crystal & symmetry & functional & formation enthalpy [eV atom⁻¹] & experiment \\
\hline
magnesium telluride (MgTe) & Pm-3n, No. 223 & DFT-PBE & -0.80 & MgTe (phase not stated): formation enthalpy = -209.3 kJ/mol (298.15 K) \\
Ba₂Al₄GeSi₃ & P4mm, No. 99 & DFT-r2SCAN & -0.39 & - \\
Li₃Cu₃V₂O₈ & Pm, No. 6 & DFT-r2SCAN & -1.95 & - \\
K₃Mn₂Br₇ & P6₃, No. 173 & r2SCAN+U+rVV10 & -1.61 & - \\
Cs₂AgFeF₆ & Fm-3m, No. 225 & r2SCAN+U & -2.59 & - \\
Sb6O13 & Cm & r2SCAN+D3 & -1.47 & Sb6O13 (Fd-3m): formation enthalpy = -2805.8 kJ/mol (298 K) \\
Y₂Fe₂Co₉Ni₆ & R-3m, No. 166 & DFT-r2SCAN & -0.16 & - \\
Be3N2 & P63/mmc & DFT-PBE & -1.02 & formation enthalpy = -571.1 kJ/mol (hexagonal, 298.15 K) \\
beryllium aluminate (BeAl₂O₄) & I-42d, No. 122 & DFT-r2SCAN & -3.14 & BeAl2O4 (Pnma): formation enthalpy = -2301 kJ/mol, or -3.407 eV/atom (298 K, Kubaschewski's thermochemical tables) \\
MnFeSbO₆ & P312, No. 149 & r2SCAN+U & -1.68 & - \\
AcTh₂H₆ & I4/mmm, No. 139 & r2SCAN+rVV10 & -0.62 & - \\
Cs₂NiSb₂ & Pmma, No. 51 & DFT-r2SCAN & -0.43 & - \\
lithium carbonate (Li₂CO₃) & P3₁21, No. 152 & PBE0 & -1.96 & Li2CO3 (C2/c): formation enthalpy = -1215.9 kJ/mol (298 K) \\
Cu2O(SO4) & C2/m & DFT-r2SCAN & -1.09 & formation enthalpy = -917 kJ/mol, or -1.188 eV/atom (powder, 298.15 K, HCl solution calorimetry) \\
ThMgAl & P-62m, No. 189 & DFT-r2SCAN & -0.21 & - \\
Re₃OsN & P-3m1, No. 164 & DFT-r2SCAN & -0.07 & - \\